Calculated properties

GGA-PBE run on trigonal lithium niobate(11-20) surface, film thickness 5.2 Å finished: VBM depth below vacuum = 6.3 eV
r²SCAN run on Nb4TaTiN6 in P3m1 finished: E_form = -1.4 eV per atom
PET-MAD-S 1.6 (machine-learned potential) run on zirconium nitride(10-10) surface in P63/mmc, film thickness 5.5 Å finished: specific surface energy = 1.7 J m-2
PBE+D3(BJ) run on 2H-molybdenum disulfide, arsenic on the sulfur site (AsS), +2% equibiaxial strain parallel to (0001), As doping level 25% (remark: doubtful) finished: total magnetic moment per cell = 0.357 μ_B, maximum spin magnetic moment on a single atom = 0.167 μ_B
BLYP run on cadmium oxide(001) surface in Fm-3m, film thickness 9.4 Å (remark: doubtful) finished: workfunction = 4.7 eV
GGA-PBE run on Bi2GaSbTe6, two-dimensional crystal finished: electron affinity χ = 4.8 eV
MACE-MPA-0 (machine-learned potential) run on Al3Ru2(001) surface in I4/mmm, film thickness 14.3 Å finished: specific surface energy = 1.4 J m-2
GGA-PBE run on CoAl3 in P4/mmm, neutral Co vacancy, 32-atom cell finished: mean outward NN displacement Δr around the defect = -0.033 Å, maximum host-atom displacement Δr_max = 0.130 Å
PBE+D3(BJ) run on In4Sb3As in P-43m finished: volume per atom = 34 Å³ per atom
PBE0@PBE run on hafnium trisulfide in P21/m, two-dimensional crystal, 2L finished: calculated smallest valence-to-conduction band gap at the same k-point = 2.733 eV [experimental value: HfS3 (monoclinic ZrSe3-type, P21/m): smallest direct gap = 2.3 eV (nanostructure, UV-vis-NIR absorption)]
MACE-MPA-0 (machine-learned potential) run on Al4GeO8 in C2/m finished: E_form = -2.9 eV per atom
RPBE run on zinc silicon nitride in P3m1 finished: electron band mass = 0.23 m0